formula & space group & system & experiment & theory & net magnetic moment μ [μ_B/atom] \\
\hline
CrB-type MnB & - & +3% biaxial strain in (001), no Poisson relaxation & unstrained MnB (Cmcm): saturation moment per atom 0.77 μB (10 K, vibrating-sample magnetometry) & DFT-LDA & 0.82 \\
Sc4CoCu3 & No. 123 & - & - & vdW-DF2 & 0.05 \\
CoPt4Ni3 & No. 139 & at 3 GPa & - & TPSS & 0.69 \\
CrBiTe2 & No. 166 & at 4.5 GPa & - & optPBE-vdW & 0.00 \\
Ca2VInAl2S8 & No. 111 & - & - & DFT-LDA & 0.14 \\
Ru4Co2PdNi & Amm2 & - & - & r²SCAN & 0.73 \\
CoGeO3 & R32 & spins ferromagnetic & - & rSCAN & 0.60 \\
Mn3Al2Si & No. 65 & - & - & HSE & 1.81 \\
brownmillerite Sr2Fe2O5 & No. 57 & - & - & r²SCAN & 1.05 \\
Fe2CoAlC & No. 123 & at 1.5 GPa & - & OFR2 & 0.40 \\
Mn2CSb & P63/mmc & - & - & SCAN & 1.30 \\
HfTi2Cr2N5 & No. 160 & (0001) plane strained biaxially by +1.6% & - & r²SCAN & 0.53 \\
La6GdSe8 & Fm-3m & -2.4% biaxial strain in the (001) plane & - & GGA-PBEsol & 0.45 \\
MnFe2Ni & No. 123 & - & - & r²SCAN & 2.47 \\
C14H24N2NiO15P4 & No. 15 & - & - & HSE & 0.03 \\
CrCo2Ni9 & No. 123 & - & - & DFT-LDA & 0.69 \\